When ordered Hg0.5Cd0.5S0.75Te0.25 (P4mm) is calculated with PBEsol, the energy of formation is -0.25 eV per atom.
When GaSe2 (P1) is calculated with r2SCAN, the calculated smallest direct gap is 1.046 eV.
We ran HSE06 on PbSSeZn (R3m) and found that its calculated band gap is 1.12 eV.
We ran MACE-MPA-0 (machine-learned potential) on CuO2Tl (P-4m2) and found that its energy of formation is -0.63 eV per atom.
When ordered Zr0.5Ti0.5PdSi (P-4m2) is calculated with N12 (remark: doubtful), the mean electron mass is 0.74 electron masses.
When C2H8Cl2N4Se2Zn (P-1) is calculated with HSE06+D3, the calculated smallest direct gap is 4.733 eV.
We ran r2SCAN on C4H10Cl2N6O4Zn (P2_1/c) (pressurized to 2 GPa) and found that its volume is 9.5 Å³ per atom. Experimentally, C4H10Cl2N6O4Zn (P21/c) at ambient pressure has a volume of 10.23 Å³/atom (diffraction).
When Al4CoNi2Ta (P4/mmm) is calculated with MS-B86bl, the net moment is 0.14 μB per atom.
When ordered Sn1.5SiGe0.5N4 (Cm) is calculated with r2SCAN+D3(BJ), the mean electron mass is 0.26 electron masses.
We ran rev-vdW-DF2 on ClIPb (C2/m) and found that its volume is 37.1 Å³ per atom.
We ran r2SCAN on SnTe (F-43m) and found that its energy of formation is 0.05 eV per atom. Experimentally, SnTe (Fm-3m) has a formation enthalpy of -60.67 kJ/mol.
We ran TASK on C4H9NO4Se (Pc) (pressurized to 1.5 GPa) and found that its calculated smallest direct gap is 4.829 eV.
We ran PBEsol on ordered Ta2Al0.5Ga0.5 (Cmmm) and found that its density of states within about 0.2 eV of the Fermi level is 0.888 states/eV per atom.
When B6K (Pm-3m) is calculated with PBEsol, the bulk modulus is 137 GPa.
When I6PtSr (R-3m) is calculated with rVV10, the volume is 43.1 Å³ per atom.
We ran PET-MAD-S 1.6 (machine-learned potential) on NSnTi2 (P6_3/mmc) (ε_biax = +1% in the (0001) plane) and found that its energy relative to the unstrained cell is 1.845 meV/atom and its mean in-plane stress, positive in tension is 2.023 GPa.
We ran HSE06 on TlYbBr3 (Pm-3m) (remark: doubtful: two programs disagree under PBEsol; 4f levels left out) and found that its calculated band gap is 4.37 eV.
When ScGeIO6 (P312) is calculated with HSE06 (remark: doubtful: the cell's symmetry or starting geometry may have kept it from a lower structure), the onset of strong absorption (10 per μm) is 3.057 eV, the reflectance at 589 nm is 15.37 %, the refractive index at 589 nm is 2.289, the extinction coefficient at 589 nm is 0.000, the refractive index at 193 nm is 1.979 and the extinction coefficient at 193 nm is 0.749.
When CoFeMnNi (R3m) (ε_biax = +1.5% in the (0001) plane) is calculated with PBEsol, the volume is 10.6 Å³ per atom.
We ran LAK on AlAsIn3N3 (Pm) and found that its calculated band gap is 0.00 eV.
When PdSb2U (P4/nmm) is calculated with BLYP, the net moment is 0.00 μB per atom.
When GaIr (Pnma) is calculated with MS0, the density of states within about 0.2 eV of the Fermi level is 0.446 states/eV per atom.
When C2H6O6 (P21/c) is calculated with LDA (remark: doubtful: it includes the strain energy of another functional's geometry), the energy of formation is -1.33 eV per atom. Experiment gives it a formation enthalpy of -1426 kJ/mol (298 K, combustion calorimetry).
We ran r2SCAN on AlCo3Rh3Ta (Amm2) (shear strain of +1.5% between the [001] and [010] directions) and found that its density of states within about 0.2 eV of the Fermi level is 0.804 states/eV per atom, its energy relative to the unstrained cell is 1.020 meV/atom and its shear stress is 1.696 GPa.
When Pt3In (I4/mmm) is calculated with HSE06, the density of states within about 0.2 eV of the Fermi level is 0.557 states/eV per atom, the mean Fermi velocity is 5.177 10⁵ m/s, the shear modulus (Hill average) is 48.41 GPa, the Young's modulus (Hill average) is 134.9 GPa, the elastic constant C11 is 258.9 GPa and the elastic constant C12 is 164.9 GPa.
When FeP2Rb5 (P6_3/mmc) is calculated with PBE, the volume is 37.6 Å³ per atom.
We ran r2SCAN on Al2CoO8Te (Cmmm) and found that its volume is 9.4 Å³ per atom.
When Cl6SiSr (Fm-3m) is calculated with HSE06 (remark: doubtful), the hole mass (harmonic mean over directions) is 2.151 m_e.
We ran Stillinger-Weber (force field) on ordered ZnSe0.2Te0.8 (I-4) and found that its elastic constant C44 is 28.15 GPa, its Poisson's ratio (Hill average) is 0.324, its longitudinal speed of sound in a polycrystal is 4.109 km/s, its transverse speed of sound in a polycrystal is 2.095 km/s and its elastic Debye temperature is 232.5 K.
We ran LDA on C3H6N8 (P-1) (pressurized to 3 GPa) and found that its mean electron mass is 4.37 electron masses.
We ran r2SCAN on orthorhombic Ba2In2O5 (uniaxially strained by -1% along [010]) and found that its longest distance from Ba to its first shell of neighbours is 2.888 Å and its mean transverse strain is 0.317 %.
When Ta4CoW5 (P4/mmm) is calculated with PBEsol, the elastic constant C13 is 193.6 GPa, the elastic constant C33 is 403.3 GPa, the elastic constant C44 is 84.22 GPa, the largest spin moment on one atom is 1.127 μB, the Poisson's ratio (Hill average) is 0.346 and the longitudinal speed of sound in a polycrystal is 4.650 km/s.